First-principles data

* HfZrMoCo in P4mm, no. 99, in the unit cell of HfZrMoRh: r²SCAN magnetic moment per atom 0.12 μB per atom
* GeCu2O4 in C2/c, no. 15: MACE-MPA-0+D3(BJ) (machine-learned potential) V/N 11.1 Å³/atom
* In2Ga3AlSb6 in Pmm2, no. 25: PET-MAD-S 1.6 (machine-learned potential) V/N 31.0 Å³/atom
* chalcopyrite magnesium silicon phosphide in I-42d, no. 122, under 0.5 GPa pressure: MN15 theoretical minimum direct energy gap 3.160 eV; vs lab value: MgSiP2 (chalcopyrite, I-42d) at ambient pressure: band gap = 2.34 eV (UV-vis-NIR transmittance)
* La2Ag2SiSn in P3m1: optB88-vdW electronic density of states near the Fermi level (within about 0.2 eV) 0.255 states/eV per atom
* Pt2Pd in I4/mmm, no. 139: optB88-vdW electronic density of states near the Fermi level (within about 0.2 eV) 2.001 states/eV per atom, average vF 3.194 10⁵ m/s
* Gd2ScInO in P4/mmm: PBEsol+SOC (remark: not the ground state) theoretical energy gap 0.00 eV
* RaTe3 in P-42_1m, no. 113: PBEsol electron effective mass 0.20 mₑ
* Hf2Pd2LiAg in Amm2, no. 38: PBEsol E_form -0.43 eV/atom
* La2NdYPd4 in Cm, no. 8: LDA+U+SOC magnetic moment per atom 0.39 μB per atom
* AlGa2P3Ge3S3 in P31m, no. 157: PET-OMat-S+D3(BJ) (machine-learned potential) polycrystalline shear modulus in the Voigt-Reuss-Hill approximation 29.57 GPa, Hill-averaged Young's modulus 70.63 GPa, maximum phonon frequency at Γ (simulation cell) 428.0 cm⁻¹, mixing energy relative to AlPGeS and GaPGeS in the P3m1 structure -2.280 meV per atom, Poisson's ratio (Hill) 0.194
* K3Ag3P2 in R-3m: DD-r2SCANH+SOC theoretical minimum direct energy gap 2.121 eV